Computed values

formula & space group & case & functional & remark & result & experiment \\
\hline
trigonal Cu3 In7 Ni4 & P3m1 & at 20 GPa & PBE & doubtful & density of states within about 0.4 eV of the Fermi energy 0.711 states/eV per atom & - \\
trigonal Re1 S8 Ti1 W2 & P3m1 & +1% uniaxial strain along [11-20] & PBEsol & doubtful & density of states within about 0.4 eV of the Fermi energy 0.305 states/eV per atom; max. atomic spin moment ms 0.000 μ_B & - \\
HT-LiCoO2 & - & -1.5% biaxial strain in the (11-20) plane & BLYP & - & lowest optical phonon frequency at Γ (imaginary shown as negative) 226.6 cm⁻¹ & - \\
rhombohedral Al1 In1 O6 Sc2 & R3 & -1% biaxial strain in the (0001) plane & LDA & - & conduction-band effective mass 0.47 m₀ & - \\
trigonal Ge1 Mg4 O8 Si1 & P3m1 & - & PBEsol & - & bulk modulus B 118 GPa & - \\
SbReVO6 & P21 & - & PBE+U & - & formation energy from the elements -2.02 eV atom⁻¹ & - \\
SnPtTe4 & P-3m1 & - & rVV10 & - & density of states within about 0.2 eV of the Fermi energy 0.526 states/eV per atom & - \\
Bi2 Ge1 Te4 & - & nanosheet, +2% biaxial strain in its plane & optB88-vdW & - & theoretical minimum direct band gap 0.454 eV & - \\
rhombohedral S2 Si1 Ta2 & R-3m & -1% biaxial strain in the (0001) plane & PBE+D3(BJ) & - & cell volume per atom 18.0 Å³/atom & - \\
rhombohedral O3 Sn1 Zn1 & R32 & at 5 GPa & SevenNet-0 (machine-learned potential) & - & cell volume per atom 11.5 Å³/atom & - \\
ScInGa2N4 & R3m & - & optB88-vdW & doubtful: it includes the strain energy of another functional's geometry & formation energy from the elements -0.68 eV atom⁻¹ & - \\
tetragonal Cr1 O6 W1 & P4/mmm & - & MACE-MPA-0 (machine-learned potential) & without LO-TO splitting & maximum zone-center phonon frequency (no LO-TO splitting) 700 cm⁻¹ & - \\
Mo1 S2 & - & nanosheet, +1.6% uniaxial strain in its plane, at right angles to a shortest lattice vector & PBE & - & electron affinity (EA) 4.40 eV & - \\
wurtzite MgTe & - & +3% uniaxial strain along [1-100], other dimensions held & HSE06@PBE & - & theoretical band gap 3.08 eV & unstrained MgTe (β, wurtzite, P63mc): band gap 3.49 eV (direct) \\
rhombohedral Ga1 In3 Li4 Se8 & R3m & +0.5% biaxial strain in the (0001) plane & PET-MAD-S 1.6+D3(BJ) (machine-learned potential) & - & cell volume per atom 25.0 Å³/atom & - \\
monoclinic Co1 Ge1 Ir1 Si1 & P21 & +1.5% biaxial strain in the (001) plane & PBE & - & cell parameter a 4.778 angstrom; b 4.727 angstrom; cell parameter along the c axis 4.679 angstrom; density ρ 11.06 g/cc; average nearest-neighbor distance 2.410 angstrom; min. Si–1NN distance 2.414 angstrom & - \\
hexagonal Al2 S1 Se1 & P-6m2 & at 1 GPa & SevenNet-l3i5+D3(BJ) (machine-learned potential) & - & cell volume per atom 22.0 Å³/atom & - \\
pyrite-type ZnSe2 & - & - & HSE06 & - & theoretical band gap 1.69 eV & - \\
hexagonal Mo1 S2 Se2 W1 & P-6m2 & -3% biaxial strain in the (0001) plane & PBE+D3(BJ) & - & theoretical minimum direct band gap 1.438 eV & Mo1 S2 Se2 W1 (alloy, P63/mmc): optical gap 1.74 eV (nanostructure, UV-Vis absorbance) \\
rhombohedral H3 Ru1 & R-3c & - & PBE & - & formation energy from the elements 0.38 eV atom⁻¹ & - \\
TiSi2 & I4/mmm & - & PBEsol & - & product of resistivity and electron mean free path in the ab plane 6.759 10⁻¹⁶ Ω m²; bulk resistivity × MFP, c direction 8.843 10⁻¹⁶ Ω m²; relative energy E_rel (reference: Fddd structure) 197.9 meV/atom & - \\
roquesite (CuInS2) & - & -1% biaxial strain in the (001) plane & PBE & - & strain energy per atom 1.077 meV/atom; avg. in-plane stress (+ = tension) -0.688 GPa & - \\
Co3Sn2S2 & R-3m & +1% biaxial strain in the (0001) plane & PBEsol & - & max. atomic spin moment ms 0.351 μ_B & unstrained Co3Sn2S2 (rhombohedral shandite, R-3m): ordered moment 0.33 μB (single crystal, for Co, 10 K, SQUID hysteresis loop) \\
InAl2Sb3 & I-4m2 & - & LDA & without LO-TO splitting & maximum zone-center phonon frequency (no LO-TO splitting) 327 cm⁻¹ & - \\